{"compound": "tetragonal Cd2Ba2Sb2O", "space_group": "I4/mmm", "method": "SevenNet-l3i5 (machine-learned potential)", "Hill shear modulus [GPa]": 7.23, "E_Hill [GPa]": 20.35, "C11 [GPa]": 41.96, "C12 [GPa]": 39.30, "C13 [GPa]": 28.15, "C33 [GPa]": 51.65}
{"compound": "rhombohedral nickel (Ni)", "space_group": "R-3m", "experiment": "Ni (Fm-3m): longitudinal speed of sound = 6.04 km/s (polycrystal, 295 K), transverse speed of sound = 2990 m/s (polycrystal, unmagnetized); Ni (phase not stated): Debye temperature = 450 K (low temperature limit)", "method": "PBEsol", "longitudinal sound speed in the polycrystalline material [km s⁻¹]": 6.196, "transverse sound velocity vt of the polycrystalline aggregate [km s⁻¹]": 3.233, "Debye temperature ΘD from the average sound velocity [K]": 493.4}
{"compound": "rhombohedral YLi2RbCl6", "space_group": "R-3", "system": "constrained to the RbLi2BiCl6 lattice", "method": "PBEsol", "Hill shear modulus [GPa]": 7.39, "E_Hill [GPa]": 18.78, "C11 [GPa]": 30.51, "C12 [GPa]": 9.47, "C13 [GPa]": 6.11}
{"compound": "In2AsPS6", "space_group": "Pmmn", "method": "AM05", "remark": "doubtful: it includes the strain energy of another functional's geometry", "energy difference ΔE with respect to the Imm2 ordered configuration [meV atom⁻¹]": -0.105}
{"compound": "Ti3NbCu3", "space_group": "R3m", "method": "r2SCAN", "volume per atom [Å3/atom]": 15}
{"compound": "orthorhombic AgCsO2", "space_group": "Cmcm", "method": "SevenNet-l3i5 (machine-learned potential)", "volume per atom [Å3/atom]": 25}
{"compound": "monoclinic InRbAs", "space_group": "C2/m", "method": "r2SCAN", "minimum optical phonon frequency ω_min at the Γ point (imaginary modes negative) [cm^-1]": 58.58}
{"compound": "orthorhombic MgCu6Ge", "space_group": "Amm2", "method": "PET-OMat-S (machine-learned potential)", "volume per atom [Å3/atom]": 13}
{"compound": "tetragonal dibismuth tetroxide (BiO2)", "space_group": "P42/mnm", "system": "Imma input geometry", "method": "r2SCAN", "mass per unit volume [g/cm3]": 8.656, "⟨dNN⟩ [angstrom]": 2.224, "lattice parameter along the a axis [angstrom]": 5.111, "unit-cell parameter c [angstrom]": 3.539, "minimum distance from Bi to any other atom [angstrom]": 2.224}
{"compound": "trigonal Rh7Cu5", "space_group": "P3m1", "method": "PBEsol", "E_form [eV atom⁻¹]": 0.1}
{"compound": "tetragonal AuNiAg2", "space_group": "P4/mmm", "method": "r2SCAN", "remark": "doubtful: the average over energy may be far from the value at the Fermi level itself, and can even change the other way", "electronic DOS in a window of about ±0.2 eV centered on the Fermi energy [states/eV per atom]": 0.598}
{"compound": "MgCuSe2", "space_group": "P-6m2", "method": "PBEsol", "C13 [GPa]": 28.91, "C33 [GPa]": 139.0, "C44 [GPa]": 11.83, "Poisson's ratio from the Hill-averaged bulk and shear moduli": 0.395, "longitudinal sound speed in the polycrystalline material [km s⁻¹]": 4.176, "transverse sound velocity vt of the polycrystalline aggregate [km s⁻¹]": 1.738}
{"compound": "tetragonal neptunium(IV) fluoride (NpF4)", "space_group": "I41/amd", "method": "SevenNet-0 (machine-learned potential)", "remark": "doubtful: it relaxed to a cell whose proportions differ from the given one's by over 8%", "Hill shear modulus [GPa]": 12.40, "E_Hill [GPa]": 33.18, "C11 [GPa]": 118.1, "C12 [GPa]": 38.33, "C13 [GPa]": 22.71, "C33 [GPa]": 21.19}
{"compound": "CeCoNiAs2", "space_group": "P4/nmm", "system": "-2.4% uniaxial strain along [110]", "method": "PBEsol", "electronic DOS in a window of about ±0.2 eV centered on the Fermi energy [states/eV per atom]": 0.822, "strain energy per atom [meV atom⁻¹]": 4.353, "tension-positive uniaxial stress [GPa]": -3.673}
{"compound": "orthorhombic hafnium trisulphide (HfS3)", "space_group": "Cmcm", "system": "(010) in-plane biaxial strain of +1%", "experiment": "unstrained HfS3 (ZrSe3 type, P21/m): optical gap = 2.8 eV (optical absorption)", "method": "rev-vdW-DF2", "theoretical band gap [eV]": 0.9}
{"compound": "Ca4Hf3O10", "space_group": "I4/mmm", "method": "MACE-MPA-0 (machine-learned potential)", "remark": "without LO-TO splitting", "highest optical phonon frequency at Γ [cm^-1]": 812}